Calculated properties

Formula, Space group, Case, Method, Remark, Result, experiment
MnSn₆, No. 63, 3 GPa, r²SCAN, -, a 8.892 Å; unit-cell parameter b 6.628 Å; unit cell dimension c 11.49 Å; ρ 7.523 g/cm^3; avg. NN distance r_NN 2.864 Å; shortest Mn–neighbor distance in the first coordination shell 2.781 Å, -
Cs4F3Br, Pmmm, -, HSE, -, a 4.425 Å; unit-cell parameter b 6.685 Å; unit cell dimension c 9.202 Å; ρ 4.078 g/cm^3; avg. NN distance r_NN 3.082 Å, -
Sc₄Co₂PdZn, No. 166, "spin-polarized, FM", GGA-PBEsol, -, a 4.493 Å; unit cell dimension c 22.10 Å; ρ 6.053 g/cm^3; avg. NN distance r_NN 2.750 Å, -
Cd₂Zn₃S₂Se₃, No. 44, -, GGA-PBEsol, -, a 4.004 Å; unit-cell parameter b 4.022 Å; unit cell dimension c 28.77 Å; ρ 5.177 g/cm^3; avg. NN distance r_NN 2.446 Å, -
In₂Al₄N₃As₃, No. 156, -, r²SCAN, -, a 3.667 Å; unit cell dimension c 18.31 Å; ρ 4.705 g/cm^3; avg. NN distance r_NN 2.137 Å; shortest In–neighbor distance in the first coordination shell 2.176 Å; longest In bond length in the first coordination shell 2.207 Å, -
TlPbI₃, No. 63, -, r²SCAN, -, a 4.662 Å; unit-cell parameter b 15.23 Å; unit cell dimension c 11.90 Å; ρ 6.227 g/cm^3; avg. NN distance r_NN 3.285 Å, "a = 4.622, b = 14.871, c = 11.814 Å (295 K, powder X-ray diffraction, on the paper's own axes), density = 6.44 g/cm³ (X-ray density from unit cell)"
MnW₅, No. 65, spin polarisation off, GGA-PBEsol, -, a 4.386 Å; unit-cell parameter b 13.10 Å; unit cell dimension c 3.109 Å; ρ 18.11 g/cm^3; avg. NN distance r_NN 2.652 Å, -
Zn₂InSb₂, No. 139, -1.2% isotropic strain within the (110) plane, r²SCAN, -, a 4.055 Å; unit cell dimension c 15.33 Å; ρ 6.447 g/cm^3; avg. NN distance r_NN 2.873 Å; shortest Sb–neighbor distance in the first coordination shell 2.724 Å; longest Sb bond length in the first coordination shell 2.724 Å, -
Sc₃Ti₅N₈, No. 166, -2% uniaxial deformation along [11̄00], r²SCAN, -, a 6.031 Å; unit cell dimension c 15.11 Å; ρ 5.030 g/cm^3; avg. NN distance r_NN 2.125 Å; shortest Sc–neighbor distance in the first coordination shell 2.183 Å; longest Sc bond length in the first coordination shell 2.208 Å, -
Ne, No. 194, 8 GPa, HSE06+D3, -, a 2.557 Å; unit cell dimension c 4.183 Å; ρ 2.829 g/cm^3; avg. NN distance r_NN 2.557 Å; mean Ne-site bond distance (CN = 12) 2.559 Å, "Ne (solid, Fm-3m) at ambient pressure: density = 1.45 g/cm³"
AgFeI₄, No. 5, -, GGA-PBEsol, -, a 8.661 Å; unit-cell parameter b 11.55 Å; unit cell dimension c 6.126 Å; ρ 5.129 g/cm^3; avg. NN distance r_NN 2.563 Å; β angle of the conventional unit cell 134.8 deg, -
CaCrRh₂, No. 123, 9 GPa, GGA-PBEsol, -, a 2.889 Å; unit cell dimension c 7.141 Å; ρ 8.298 g/cm^3; avg. NN distance r_NN 2.603 Å; shortest Cr–neighbor distance in the first coordination shell 2.507 Å; longest Cr bond length in the first coordination shell 2.507 Å, -
Mo₂SSe₂Te, No. 156, +2% isotropic strain within the (0001) plane, r2SCAN+rVV10, -, a 3.395 Å; unit cell dimension c 13.05 Å; ρ 6.492 g/cm^3; avg. NN distance r_NN 2.542 Å; shortest Se–neighbor distance in the first coordination shell 2.539 Å; longest Se bond length in the first coordination shell 2.561 Å, -
SrPbZn2O2S2, P3m1, -1.2% uniaxial strain along [11-20], r2SCAN+rVV10, -, a 3.856 Å; unit cell dimension c 11.90 Å; ρ 5.698 g/cm^3; avg. NN distance r_NN 2.144 Å; shortest O–neighbor distance in the first coordination shell 1.903 Å; longest O bond length in the first coordination shell 1.921 Å, -
Fe₇Cr₆, No. 166, -, GGA-PBEsol, doubtful, a 4.495 Å; unit cell dimension c 23.95 Å; ρ 8.357 g/cm^3; avg. NN distance r_NN 2.294 Å; shortest Fe–neighbor distance in the first coordination shell 2.212 Å; longest Fe bond length in the first coordination shell 2.683 Å, -
FeCoPd4Ni10, C2/m, -1% uniaxial strain along [010], GGA-PBEsol, -, a 5.548 Å; unit-cell parameter b 14.84 Å; unit cell dimension c 5.119 Å; ρ 9.997 g/cm^3; avg. NN distance r_NN 2.446 Å; shortest Ni–neighbor distance in the first coordination shell 2.415 Å, -
Ir₅Ni, No. 38, -, r²SCAN, -, a 4.367 Å; unit-cell parameter b 2.719 Å; unit cell dimension c 13.96 Å; ρ 20.43 g/cm^3; avg. NN distance r_NN 2.649 Å; shortest Ir–neighbor distance in the first coordination shell 2.627 Å, -
CoPd2NiSi4, Pm, -2% biaxial strain in the (001) plane, r²SCAN, -, a 7.824 Å; unit-cell parameter b 3.258 Å; unit cell dimension c 8.143 Å; ρ 7.113 g/cm^3; avg. NN distance r_NN 2.315 Å; shortest Ni–neighbor distance in the first coordination shell 2.294 Å, -
In₇GaTe₃Se₅, No. 156, -, HSE06+D3, -, a 4.104 Å; unit cell dimension c 34.90 Å; ρ 5.386 g/cm^3; avg. NN distance r_NN 2.693 Å; shortest Ga–neighbor distance in the first coordination shell 2.574 Å; longest Ga bond length in the first coordination shell 2.632 Å, -
Co₄CuSe₈, No. 216, -, r²SCAN, -, a 9.877 Å; ρ 6.418 g/cm^3; avg. NN distance r_NN 2.342 Å; shortest Cu–neighbor distance in the first coordination shell 2.335 Å; longest Cu bond length in the first coordination shell 2.335 Å, -
Pd₂NiSn₄, No. 166, -, r²SCAN, -, a 4.210 Å; unit cell dimension c 27.67 Å; ρ 8.755 g/cm^3; avg. NN distance r_NN 2.641 Å, -
SiSe2, Ibam, -0.75% uniaxial strain along [100], HSE06+D3, -, a 5.840 Å; unit-cell parameter b 10.49 Å; unit cell dimension c 5.852 Å; ρ 3.446 g/cm^3; avg. NN distance r_NN 2.275 Å; shortest Si–neighbor distance in the first coordination shell 2.275 Å, "SiSe2 (Ibam): a = 5.998, b = 9.669, c = 5.851 Å (diffraction, on the paper's own axes); unstrained SiSe2 (Ibam): density = 3.65 g/cm³"
NbCu2CoAl2, Pmma, -, r²SCAN, -, a 4.217 Å; unit-cell parameter b 2.843 Å; unit cell dimension c 13.06 Å; ρ 7.061 g/cm^3; avg. NN distance r_NN 2.488 Å; shortest Cu–neighbor distance in the first coordination shell 2.446 Å, -
HRhS₂, No. 31, -, r2SCAN+D3(BJ), -, a 3.540 Å; unit-cell parameter b 7.627 Å; unit cell dimension c 4.622 Å; ρ 4.472 g/cm^3; avg. NN distance r_NN 1.846 Å, -